SiO2 (space group C2221), (110) surface, 13.2 Å film | PBEsol | ionization potential 6.33 eV; vs measured: SiO2 (amorphous): ionisation energy 9.4 eV
C16 Zr2Ni | PBE | D(E) averaged from about 0.2 eV below to about 0.2 eV above EF 1.088 states/eV per atom
rock-salt zinc oxide (space group Fm-3m, No. 225) | GW (G₀W₀@PBE) | calculated E_gap 2.36 eV; vs measured: ZnO (hexagonal): band gap 3.3 eV (298 K, direct, approximate)
wolframite indium tantalate (space group P2/c, No. 13) | r2SCAN | V/N 12.1 Å³/atom; vs measured: volume 11.98 Å³/atom (diffraction)
SnPbZrTiO6 (space group R3m, No. 160) | PBEsol | density 6.990 g/cm³ | average nearest-neighbor distance 2.034 Å | a 5.696 Å | lattice parameter c 14.23 Å | average distance from Pb to its 3 nearest neighbors 2.440 Å | average distance from Sn to its 3 nearest neighbors 2.291 Å
antiferrodistortive strontium titanate | WC | V/N 11.8 Å³/atom; vs measured: volume 11.84 Å³/atom (diffraction)
B1 barium sulfide (110) surface, 6.7 Å slab | HSE06 | EA 1.98 eV; vs measured: BaS (cubic, Fm-3m): electron affinity 0.84 eV (800 K)
Cr2AlAs (100) surface (space group P21, No. 4), 4.7 Å slab | PBEsol | average nearest-neighbor distance 2.267 Å | geometric slab thickness excluding atomic radii 4.008 Å | minimum atomic pair distance r_min 2.101 Å
ordered Sn0.75Ge0.25O2 (space group Immm, No. 71), neutral missing oxygen atom (v_O) (site 3 of 3), 24-atom supercell, elemental reference states | rSCAN (remark: doubtful: it includes the strain energy of another functional's geometry) | defect formation enthalpy ΔHf 4.41 eV
Ag6AsPS8 (space group Pm, No. 6) | HSE06@PBE | calculated E_gap 1.68 eV
ScInAlGaO6 (space group R3, No. 146) | LDA | calculated E_gap 3.06 eV
corundum-type indium oxide (0001) surface (space group R-3c, No. 167), 7.4 Å slab | HSE06@PBE | EA 4.67 eV; vs measured: In2O3 (Ia-3): electron affinity 4.45 eV
Sn2Ge3SeTe4 (space group Cm), (010) surface, 8.5 Å film | HSE06 (remark: doubtful: the k-mesh, or the interpolation on it, may be too coarse) | EA 3.82 eV
ordered Hf0.5Zr0.5SnO4 (space group P222, No. 16) | SevenNet-0 (machine-learned potential) (remark: doubtful: the cell and its end members may not have kept one structure) | mixing enthalpy with respect to P-42m HfZr3O8 and P-42m HfSn3O8 -7.133 meV atom⁻¹
Mo3GeSi5 (space group Fmm2) | AM05 | D(E) averaged from about 0.4 eV below to about 0.4 eV above EF 0.135 states/eV per atom
CaMg2Sb2 (0001) surface (space group P-3m1, No. 164), 7.5 Å slab | PBE (remark: doubtful: it includes the strain energy of another functional's geometry) | surface energy σ 0.61 J/m²